Computed values

Formula; Symmetry; Case; Method; Cell volume per atom [Å³ per atom]; lab value
Ag3SO4F; P-43m; -1% uniaxial strain along [110]; DFT-PBEsol; 13.6; -
NiZrO3; R-3, #148; -; MACE-MPA-0 (machine-learned potential); 11.8; -
YZr4O9; P1, #1; under 2.5 GPa; r²SCAN+D3(BJ); 12.0; -
InAlMo2O8; P-3m1; +0.5% biaxial strain in the (0001) plane; DFT-r2SCAN; 16.2; -
Zr2SiGeO8; I-4m2, #119; -; DFT-PBEsol; 11.3; -
Ga7NP6; I-4m2, #119; -; GFN1-xTB (tight binding); 21.1; -
Li2ThPbSe4; P2/m, #10; -; optB88-vdW; 25.4; -
MgY3N; Pmmm, #47; -; DFT (LDA); 22.2; -
PdInSn; F-43m, #216; -; DFT-r2SCAN; 22.1; -
In2TaNbO8; P2, #3; (010) in-plane biaxial strain of -0.75%; DFT-r2SCAN; 12.0; -
CS14; R-3m; at 1.5 GPa; r²SCAN+D3(BJ); 23.2; CS14 (R-3m) at ambient pressure: volume = 25.30 Å³/atom (diffraction)
6H-SiC; P63mc, #186; (11-20) in-plane biaxial strain of +3%; SevenNet-0 (machine-learned potential); 11.0; unstrained SiC (6-layer polytype, P63mc): volume = 10.36 Å³/atom (diffraction)
Sn2Se; P63/mmc, #194; -; DFT-HSE06; 26.2; -
Heusler ScPd2Sn; Fm-3m; -; PET-OMAD-S (machine-learned potential); 17.1; volume = 17.19 Å³/atom (diffraction)
La2ScInN4; P4/mmm; -; PET-MAD-S 1.6 (machine-learned potential); 15.5; -
LaAuO3; Ama2, #40; -; DFT-PBEsol; 14.8; LaAuO3 (Pbcm): volume = 15.02 Å³/atom (diffraction)
AsSeCl; P3m1, #156; -; rVV10; 24.6; -
Sc2CoIn; P4/mmm, #123; (100) in-plane biaxial strain of -1.5%; PET-OMat-S (machine-learned potential); 18.6; -
B4N2PAs; P3m1, #156; under 12 GPa; TM; 8.7; -
Y3AgZn2; P-3m1, #164; -; PET-OMAD-S (machine-learned potential); 22.3; -
Mg2Zn2CdS5; Cm, #8; -; PET-OMAD-S+D3(BJ) (machine-learned potential); 20.9; -
BaMgTe2; R-3m, #166; -; optB88-vdW; 34.6; -
SrO; P63/mmc; -; DFT-PBEsol; 16.6; SrO (Fm-3m): volume = 17.19 Å³/atom (298 K, diffraction)
YGaAl3N5; Imm2, #44; -; DFT-PBEsol; 11.9; -
Rb2ZnGeSe4; I-42m, #121; -; DFT-PBEsol; 27.3; -
MgAgInSn; P3m1; -; DFT-HSE06; 24.6; -
WVGe; P4/nmm, #129; -; mBEEF; 14.2; -
antiperovskite Li3SeH; -; -; r²SCANh; 12.1; -
Ga3AlPAs3; Pmm2, #25; (001) in-plane biaxial strain of +1.5%; DFT-r2SCAN; 22.5; -
HgZn3STe3; P3m1; +2.4% biaxial strain in the (10-10) plane; MACE-MPA-0 (machine-learned potential); 29.9; -
Hf3ZrCN2; I4mm, #107; -; AM05; 13.4; -
zinc-blende BP; F-43m; -0.8% uniaxial strain along [001]; DFT-HSE06; 11.5; unstrained BP (F-43m): volume = 11.68 Å³/atom (diffraction)